First-principles data

At the rev-vdW-DF2 level, WC (space group No. 225) (under biaxial strain of -1.5% in the (110) plane) shows a density of electronic states g(E) within roughly 0.2 eV on either side of the Fermi level of 0.526 states/eV per atom, a strain energy per atom of 9.338 meV/atom and a mean in-plane stress σ$_{∥}$ (positive = tensile) of -9.980 GPa. According to PBE+D3(BJ), MgSn3O4 (space group Cm) (-1.2% uniaxial strain along [001]) (remark: doubtful) has a cell parameter a of 5.159 Å. At the DFT-LDA level, Ga$_{2}$NP (space group No. 156) (lattice fixed to that of Al$_{2}$NP) shows a calculated band gap of 0.00 eV. According to DFT (PBE), Pt$_{3}$Mn (space group No. 221) (lattice fixed to that of MnNi$_{3}$) has a bulk modulus B of 789 GPa. According to rigid-ion Morse (force field), AlFeO$_{3}$ (space group No. 155) (remark: not the ground state; without LO-TO splitting) has a top zone-centre optical mode of 891 cm⁻¹. In experiments on unstrained Ba2CuTlO5 (P4/mmm), the volume is 15.71 Å³/atom (diffraction). At the MACE-MPA-0 (machine-learned potential) level, Ba2CuTlO5 (space group P4/mmm) (+1% biaxial strain in the (001) plane) shows an atomic volume of 16.3 Å3/atom. According to DFT-LDA, a sheet of GeTe (remark: doubtful) has an electron band mass of 0.11 m_e. When Sc (hexagonal, P63/mmc) is measured, the Young's modulus is 74.4 GPa. When Sc (α, close-packed hexagonal, P63/mmc) is measured, the shear modulus is 29.1 GPa (300 K). At the PET-OMAD-S (machine-learned potential) level, fcc Sc shows a Hill shear modulus of 24.03 GPa, a polycrystalline Young's modulus (Hill) of 61.99 GPa, a single-crystal elastic constant C11 of 72.29 GPa, a single-crystal elastic constant C12 of 37.69 GPa and a single-crystal elastic constant C44 of 29.94 GPa. According to PET-OMAD-S+D3(BJ) (machine-learned potential), SnO (space group No. 31) (uniaxially strained by -2% along [001]) (remark: doubtful: it relaxed to a cell whose proportions differ from the given one's by over 8%) has a strain energy per atom of 0.813 meV/atom and a uniaxial stress (+ tensile, − compressive) of -0.719 GPa. According to GFN1-xTB (tight binding), ordered Ge$_{0.375}$Si$_{0.625}$ (space group No. 25) (under biaxial strain of +3% in the (001) plane) has a lowest zone-center optical phonon frequency (negative if imaginary) of 74.00 cm⁻¹. According to DFT (PBE), SnCSi$_{6}$ (space group No. 160) has an atomic volume of 19.1 Å3/atom. According to rSCAN, Nb2TiO6 (space group P-3m1) has a total magnetic moment per atom of 0.07 Bohr magnetons per atom. According to GW (G0W0@PBE), SnZrSSe$_{3}$ (space group No. 156) has a calculated minimum direct band gap of 1.654 eV. When unstrained TiPbO3 (I4/m) is measured, the volume is 14.65 Å³/atom (293 K, diffraction). According to SevenNet-l3i5 (machine-learned potential), PX-phase TiPbO$_{3}$ (under biaxial strain of +2.4% in the (001) plane) has an atomic volume of 15.9 Å3/atom. According to DFT (PBEsol), Si$_{5}$Ge$_{7}$ (space group No. 8) (under 3 GPa pressure) has an atomic volume of 20.9 Å3/atom. At the r2SCAN meta-GGA level, ordered In$_{0.5}$Ga$_{0.5}$As (space group No. 166) shows an atomic volume of 20.9 Å3/atom.